{"formula": "LiScCr2O8", "sg": "I-4m2", "xc": "DFT (r2SCAN)", "cell volume per atom [Å³/atom]": 11.5}
{"formula": "LiRa3IrO6", "sg": "C2/c", "xc": "DFT (r2SCAN)", "cell volume per atom [Å³/atom]": 16.6}
{"formula": "PtAu6Zn", "sg": "I4/mmm", "xc": "DFT (r2SCAN)", "cell volume per atom [Å³/atom]": 16.8}
{"formula": "Ca3Pt5Al6", "sg": "Pmmn", "xc": "DFT (r2SCAN)", "cell volume per atom [Å³/atom]": 18.1}
{"formula": "Mg4Cu3", "sg": "I4/mmm", "xc": "DFT (r2SCAN)", "cell volume per atom [Å³/atom]": 16.6}
{"formula": "YTh3P4", "sg": "Pm-3m", "xc": "DFT (r2SCAN)", "cell volume per atom [Å³/atom]": 24.8}
{"formula": "Rb3KNp2Te6", "sg": "C2/m", "xc": "r2SCAN+rVV10", "cell volume per atom [Å³/atom]": 39.6}
{"formula": "EuNb6Cl18", "sg": "R-3", "xc": "r2SCAN+rVV10", "cell volume per atom [Å³/atom]": 25.4}
{"formula": "NiRu3P4", "sg": "Pm", "xc": "DFT (r2SCAN)", "cell volume per atom [Å³/atom]": 13.3}
{"formula": "C8H16Ag2N8Pt", "sg": "P-1", "measured": "volume 10.75 Å³/atom (90 K, diffraction)", "xc": "r2SCAN+rVV10", "cell volume per atom [Å³/atom]": 10.3}
{"formula": "ZrNiZnAl", "sg": "F-43m", "xc": "DFT (r2SCAN)", "cell volume per atom [Å³/atom]": 15.0}
{"formula": "Cu2O(PO4)", "sg": "Pnnm", "xc": "DFT (r2SCAN)", "cell volume per atom [Å³/atom]": 12.0}
{"formula": "HfP2S6", "sg": "P42/m", "xc": "DFT (r2SCAN)", "cell volume per atom [Å³/atom]": 24.3}
{"formula": "Cs4GeSb2Cl12", "sg": "R-3m", "xc": "r2SCAN+rVV10", "cell volume per atom [Å³/atom]": 31.3}
{"formula": "Li3ScI6", "sg": "C2", "xc": "r2SCAN+rVV10", "cell volume per atom [Å³/atom]": 31.4}
{"formula": "Ca2IrAgC", "sg": "P4/mmm", "xc": "DFT (r2SCAN)", "cell volume per atom [Å³/atom]": 20.2}
{"formula": "NiGaGe", "sg": "F-43m", "xc": "DFT (r2SCAN)", "cell volume per atom [Å³/atom]": 14.8}
{"formula": "La2Mg4CoPd", "sg": "Amm2", "xc": "DFT (r2SCAN)", "cell volume per atom [Å³/atom]": 23.6}
{"formula": "La6InAl", "sg": "P4/mmm", "xc": "DFT (r2SCAN)", "cell volume per atom [Å³/atom]": 31.9}
{"formula": "RbBiTeSe", "sg": "R3m", "xc": "r2SCAN+rVV10", "cell volume per atom [Å³/atom]": 34.9}
{"formula": "Hf2InB2", "sg": "Cmmm", "xc": "DFT (r2SCAN)", "cell volume per atom [Å³/atom]": 14.8}
{"formula": "La2TaIr4Ge3", "sg": "P-4m2", "xc": "DFT (r2SCAN)", "cell volume per atom [Å³/atom]": 19.1}
{"formula": "sodium iron trifluoride (NaFeF3)", "sg": "Pnma", "measured": "NaFeF3 (Cmcm): volume 11.95 Å³/atom (300 K, diffraction)", "xc": "r2SCAN+U", "cell volume per atom [Å³/atom]": 12.1}
{"formula": "Ti2VPt5", "sg": "Ibam", "xc": "DFT (r2SCAN)", "cell volume per atom [Å³/atom]": 15.1}